| crystal | symmetry | case | functional | remark | result | observed |
|---|---|---|---|---|---|---|
| HfCrCN | P3m1 | - | LDA | - | density of states N(E) averaged over approximately EF ± 0.2 eV 0.409 states/eV per atom; Fermi velocity averaged over the Fermi surface 3.099 10⁵ m/s | - |
| ordered Hf0.5Zr0.5PBr | - | isolated sheet | PBE | doubtful | average electron effective mass 1.88 mₑ | - |
| ordered Cd0.5Zn0.5Te | R3m | -2.25% biaxial strain in the (0001) plane | r2SCAN | doubtful: it includes the strain energy of another functional's geometry | strain energy Es 25.67 meV atom⁻¹ | - |
| In3PAsSb | Imm2 | +1.5% biaxial strain in the (100) plane, other dimensions held | HSE06 | doubtful: the step to a band edge, which was taken from another method's bands, may not hold here | calculated energy band gap 0.0 eV | - |
| rock-salt AgCl | Fm-3m | +1% biaxial strain in the (001) plane, other dimensions held | PBEsol+D3(BJ) | - | hole effective mass (harmonic mean over directions) 0.646 mₑ; strain energy Es 1.680 meV atom⁻¹; half-trace of the in-plane stress tensor (compression negative) 1.305 GPa | - |
| wurtzite lithium fluoride | - | at 6 GPa | HSE06@PBE | - | calculated smallest valence-to-conduction band gap at the same k-point 10.32 eV | LiF (Fm-3m) at ambient pressure: band gap 14.2 eV |
| ordered SnS1.25Se0.75 | P3m1 | +2.4% biaxial strain in the (0001) plane, other dimensions held | PBE+D3(BJ) | - | average electron effective mass 0.36 mₑ | - |
| cubic perovskite BTO | - | - | PBEsol | - | average electron effective mass 0.57 mₑ | BaTiO3 (P4mm): electron mass 6.5 m_e (n-type) |
| Ba2CsAsBr2 | P-6m2 | - | r2SCAN | - | bulk modulus 22 GPa | - |
| V3NbO8 | Cmmm | - | MACE-MPA-0 (machine-learned potential) | without LO-TO splitting | highest optical phonon frequency at Γ 723 cm⁻¹ | - |
| AlFeBi2O6 | R3 | - | PBEsol | - | bulk modulus 126 GPa | - |
| CuThNaS3 | Cmcm | - | HSE06 | - | calculated energy band gap 2.8 eV | - |
| ordered Ta0.25Nb0.75As0.5Sb0.5 | Cm | - | PBE | - | V/N 20 Å^3/atom | - |
| AuCuV2Te4 | P-6m2 | at 15 GPa | PBE | - | V/N 20 Å^3/atom | - |
| V2CN | P4/mmm | -2.4% biaxial strain in the (110) plane, other dimensions held | r2SCAN | - | lowest ω_opt(Γ) (< 0 if imaginary) 184.7 cm⁻¹ | - |
| ordered W0.75Mo0.25 | P2/m | +1.5% uniaxial strain along [100], other dimensions held | LDA | - | density of states N(E) averaged over approximately EF ± 0.2 eV 0.498 states/eV per atom; applied uniaxial stress (σ > 0 for tension) 7.301 GPa | - |